DFT results

Formula & Space group & Case & Functional & Remark & Result & experiment \\
\hline
Cl1 O3 Pb2 Sb1 & R3 & - & HSE06+D3 & - & formation energy from the elements -1.10 eV/atom & - \\
ScCoInAl4 & P4/mmm & - & r2SCAN & - & D$_{calc}$ 4.60 g/cm³; energy relative to competing phases 32 meV/atom; atomization energy per atom 4.07 eV/atom; electronic DOS g(E$_{F}$) 0.28 per eV per atom & - \\
Mn5 O4 & C222 & - & r2SCAN & - & formation energy from the elements -1.66 eV/atom & - \\
Cu1 Lu1 O2 & R$\bar{3}$m & - & r2SCAN & - & formation energy from the elements -2.57 eV/atom & - \\
I2 Sr1 & C2/m & - & r²SCAN+rVV10 & - & mean atomic volume 55.7 Å³ per atom & I2 Sr1 (Pbca): volume = 41.18 Å³/atom (diffraction) \\
Cl1 Mg2 N1 & R$\bar{3}$m & - & HSE06 & - & calculated direct band gap 3.33 eV & - \\
Se2 Th1 & P$\bar{6}$2m & - & r²SCAN+rVV10 & - & modulus of rigidity 38 GPa; E-modulus 100 GPa & - \\
K1 La2 Na1 O4 & Pmma & - & r²SCAN+rVV10 & - & modulus of rigidity 24 GPa; E-modulus 64.8 GPa & - \\
C1 N6 O20 Pr10 Si6 & P$\bar{1}$ & - & HSE06 & 4f levels left out & calculated direct band gap 5.05 eV & - \\
La1 Nb4 O6 & P4/mmm & - & r2SCAN & - & mean atomic volume 12.7 Å³ per atom & - \\
K2NaSbS3 & Cc & - & HSE06 & - & calculated direct band gap 3.40 eV & - \\
La4 Ni3 O9 & Immm & - & r²SCAN+U & - & mean atomic volume 13.0 Å³ per atom & - \\
B1 Li1 O2 & R$\bar{3}$m & - & PBE0 & - & mean atomic volume 6.0 Å³ per atom & B1 Li1 O2 (P21/c): volume = 9.26 Å³/atom (diffraction) \\
As1 Ba1 Li1 & P6$_{3}$/mmc & - & r²SCAN+rVV10 & - & net magnetic moment μ 0.00 μB/atom & - \\
BaZnGe & P4/nmm & - & r2SCAN & - & calculated E$_{gap}$ 0.00 eV & - \\
NaNbO3 & R3c & - & r²SCANh & - & formation energy from the elements -2.75 eV/atom & NaNbO3 (Pbcm): formation enthalpy = -1315.9 kJ/mol (298 K) \\
Cr1 Pt2 W1 & Pmm2 & - & r2SCAN & - & largest local moment 3.16 μB; magnetization 0.00 T; magnitude of the spin polarization at the Fermi level 0.0 %; FM stabilisation energy against the most favourable competing order -275.6 meV per magnetic atom & - \\
Al1 Rb1 Sn2 Te6 & P1 & - & r²SCAN+rVV10 & - & calculated E$_{gap}$ 1.14 eV & - \\
Ag2 As1 Rb1 S4 & I$\bar{4}$2m & - & r2SCAN & - & formation energy from the elements -0.47 eV/atom & - \\
Ca1 Ge3 Rh5 & Cmcm & - & r2SCAN & - & net magnetic moment μ 0.00 μB/atom & - \\
Ba1 Na2 Ni1 O4 & I$\bar{4}$2m & - & r²SCAN+U & - & net magnetic moment μ 0.00 μB/atom & - \\
Li2 O5 Si2 & P1 & - & PBEsol & - & mean atomic volume 12.3 Å³ per atom & Li2 O5 Si2 (Ccc2): volume = 11.23 Å³/atom (293 K, diffraction) \\
natisite-type Li$_{2}$VSiO$_{5}$ & - & - & r2SCAN & - & compression modulus 114 GPa & bulk modulus = 99 GPa (single crystal, 295 K, high-pressure single-crystal XRD to 8.5 GPa) \\
Br6 Cs2 Ti1 & Fm$\bar{3}$m & - & HSE06 & - & calculated E$_{gap}$ 2.71 eV & optical gap = 1.88 eV (powder, indirect optical onset) \\
Hf1 N1 Na1 O1 & R3m & - & HSE06 & - & calculated direct band gap 5.17 eV & - \\
Fe6 Ge6 Mg1 & P6/mmm & - & r2SCAN & - & mean atomic volume 13.8 Å³ per atom & volume = 13.76 Å³/atom (diffraction) \\
As2 Bi1 Sb1 & R3m & - & r2SCAN & - & formation energy from the elements -0.01 eV/atom & - \\
Ba1 Pd2 Zn3 & P6/mmm & - & r2SCAN & - & net magnetic moment μ 0.00 μB/atom & - \\
Ag2 Nb1 O6 Sb1 & Imma & - & r2SCAN & - & calculated E$_{gap}$ 1.53 eV & - \\
Ga1 La2 Mn1 O6 & C2/m & double counting: following, kelvin: 600 & PBEsol+DMFT at 600 K & - & share of the density of states projected onto magnetic ions at the poorer edge of that gap 62 % & - \\
Mo1 O6 Ra2 Ti1 & I4/mmm & - & r²SCAN+U & - & largest local moment 1.08 μB; magnetization 0.00 T; FM stabilisation energy against the most favourable competing order -57 meV per magnetic atom & - \\
Bi2 Cl1 O4 Y1 & P4/mmm & - & r²SCANh & - & calculated direct band gap 2.84 eV; D$_{calc}$ 7.58 g/cm³; energy relative to competing phases -82 meV/atom & - \\